Simulation summary

compound; symmetry; case; experiment; theory; remark; result
PbSn4SeTe4; No. 107; -; -; DFT-r2SCAN; doubtful: the gap is so narrow that the bands may be inverted; directionally averaged hole effective mass (harmonic mean) 0.093 m_0
AgHg2InSe2S2; No. 8; -; -; r2SCAN+SOC; -; formation energy -0.39 eV/atom
CaGa2B2O7; No. 155; -; -; DFT-HSE06; -; V/N 13.8 A^3/atom
HfV3Si2C6; P3m1; -; -; DFT-r2SCAN; -; density of states N(E) averaged over approximately E_F ± 0.4 eV 0.471 states/eV per atom
K2MgH3F; No. 71; at p = 4.5 GPa; -; DFT-r2SCAN; without LO-TO splitting; top zone-centre optical mode 1470 1/cm
Na2Al2OSe3; No. 5; -; -; DFT-r2SCAN; -; directionally averaged hole effective mass (harmonic mean) 1.147 m_0
ScGa2Al3; P-4m2; -; -; SevenNet-0 (machine-learned potential); -; lowest zone-center optical phonon frequency (negative if imaginary) 48.81 1/cm
rock-salt ZrN; -; [111] axis strained uniaxially by +1.5%; unstrained ZrN (Fm-3m): volume 11.99 Å³/atom (diffraction); DFT-PBEsol; -; V/N 11.9 A^3/atom
CrNiP; No. 189; -; CrNiP (Pnma): net moment 0.272 μB/atom (with 9.7% by weight of a second CrNiP phase, at 4.2 K, from an Arrott plot of magnetisation, on a polycrystal); DFT-PBEsol; -; net magnetization 0.37 μ_B/atom
Ag2ZnSiO4; No. 82; -; -; DFT-r2SCAN; -; lowest zone-center optical phonon frequency (negative if imaginary) 46.68 1/cm
AuCuGa2Se4; I-42m; -; -; r2SCAN+SOC; -; formation energy -0.45 eV/atom
Cd3Zn5S8; P3m1; -; -; DFT-r2SCAN; -; "lowest zone-center optical phonon frequency (negative if imaginary) 23.77 1/cm; lattice thermal conductivity perpendicular to the c axis at 300 K 7.950 W/(m·K); Tr(κ_L)/3 at 300 K with zero isotopic mass variance 7.216 W/(m·K)"
AlW2Ti; No. 44; -; -; DFT-r2SCAN; -; "density of states N(E) averaged over approximately E_F ± 0.4 eV 0.631 states/eV per atom; frequency of the highest optical mode at Γ in the computed cell 341.3 1/cm"
NiRu2; No. 164; lattice parameters set to NiCu2 values; -; DFT-HSE06; -; theoretical VBM–CBM gap 0.00 eV
Ti3Fe6InGa2; Immm; -; -; DFT-PBEsol; -; bulk modulus B_0 201 GPa
IO2F; No. 9; biaxial ε_∥ = +1%, (010) plane; -; rVV10; -; "strain energy E_s 0.459 meV/atom; mean biaxial stress (tension positive) 0.452 GPa"
AuFeO2; No. 166; -; -; DFT-PBEsol; doubtful: it relaxed to a cell whose proportions differ from the given one's by over 8%; lowest zone-center optical phonon frequency (negative if imaginary) 98.71 1/cm
NaSrAs; No. 216; -; -; RPA@r2SCAN; -; formation energy -1.01 eV/atom
Pt2Mo-type VNi2; -; biaxial ε_∥ = -0.8%, (010) plane; -; DFT-PBEsol; without LO-TO splitting; top zone-centre optical mode 281 1/cm
LiFe2Si; No. 225; -; -; WC; -; lowest zone-center optical phonon frequency (negative if imaginary) 214.2 1/cm
Rb2TaMnF6; No. 225; -; -; DFT-PBEsol; -; V/N 15.6 A^3/atom
PbSn3S4; No. 65; -; -; SOGGA11; -; frequency of the highest optical mode at Γ in the computed cell 239.0 1/cm
AuCuBr6; No. 148; -; -; PBEsol+DMFT; -; theoretical VBM–CBM gap 0.66 eV
Ga4AlAsP4; No. 160; -; -; PET-OMAD-S (machine-learned potential); -; "lowest zone-center optical phonon frequency (negative if imaginary) 47.84 1/cm; average lattice thermal conductivity at 300 K 29.26 W/(m·K); lattice thermal conductivity perpendicular to the c axis at 300 K 34.22 W/(m·K); Tr(κ_L)/3 at 300 K with zero isotopic mass variance 29.98 W/(m·K)"